[r2SCAN+rVV10 shifted to the HSE06 gap] CsRbNiH6 (P3m1): refractive index at long wavelengths = 1.81, electronic permittivity = 3.29, refractive index at 589 nm = 1.87, birefringence at long wavelengths = 0.037, birefringence at 589 nm = 0.045, Abbe number = 19
[DFT-r2SCAN] Hf2Nb3Si4 (P21/c): shear modulus = 117 GPa, Young's modulus = 290 GPa, Poisson ratio = 0.24, density = 8.41 g/cm³, hydrostatic bulk modulus = 184 GPa, universal anisotropy index = 0.06
[DFT-r2SCAN] La2YAu3 (Cmmm): unscreened plasma energy of free electrons = 4.52 eV, least unscreened plasma energy over polarisations = 4.02 eV, lowest plasmon = 11.85 eV, plasmonic quality −ε1/ε2 at 633 nm = 0.37, sunlight absorbed by an opaque piece = 38 %, daylight through a 10 nm film = 34 %
[DFT-r2SCAN] KPdPaS3 (Cmcm): energy of formation = -1.58 eV/atom
[DFT-r2SCAN] AgZr2F11 (Ibam): energy of formation = -3.12 eV/atom
[DFT-r2SCAN] Na3AuIn3O8 (C2/m): energy of formation = -1.49 eV/atom
[DFT-r2SCAN] Zr6NiGa2 (P-62m): volume = 19.9 Å³/atom
[r2SCAN+rVV10] RbSnS4 (P21/c): energy of formation = -0.71 eV/atom
[DFT-r2SCAN] Ti3Nb2Co2 (C2/m): resistivity times mean free path along worst axis = 30.7 ×10⁻¹⁶ Ω m², spin polarisation of current = -4 %
[r2SCAN+rVV10] BaCu2AlSe4 (I222): field gradient Vzz (Ba) = 2.84 ×10²¹ V/m², field gradient's asymmetry (Ba) = 0.08, quadrupole coupling size (Ba) = 16.2 MHz, highest NQR line (Ba) = 8.11 MHz, field gradient Vzz (Cu) = -2.84 ×10²¹ V/m², field gradient's asymmetry (Cu) = 0.68
[DFT-HSE06] SnP2S6 (R3): calculated band gap = 2.16 eV; vs expt.: band gap 2.3 eV (layered rhombohedral R3, single crystal, UV-Vis-NIR transmission)
[DFT-r2SCAN] TiFeNiPt (Pmmm): site moments (Ti) = -0.72 μB, site moments (Fe) = 2.60 μB, site moments (Ni) = 0.29 μB, site moments (Pt) = 0.11 μB
[DFT-r2SCAN] ZrNi4Sn (F-43m): plasma frequency = 2.77 eV, rms Fermi velocity = 2.15 ×10⁵ m/s, resistivity times mean free path = 15.4 ×10⁻¹⁶ Ω m², spin polarisation of current = -7 %
[r2SCAN+U+rVV10 shifted to the HSE06 gap] Na2InVCl6 (P1): calculated onset above band gap = 0.07 eV, onset of direct absorption at 10 per μm = 1.96 eV, direct absorption at 589 nm = 21 per μm, efficiency of an ideal solar cell 0.5 μm thick by direct absorption = 19.0 %
[r2SCAN+rVV10] Sr2Sb2S5 (Ima2), 121Sb Mössbauer spectrum: mean isomer shift against InSb = -5.18 mm/s
[r2SCAN+rVV10] FeNbTe2 (Pmna): mean Bader basin volume (Fe) = 12.5 Å³, mean Bader basin volume (Nb) = 15.4 Å³, mean Bader basin volume (Te) = 33.2 Å³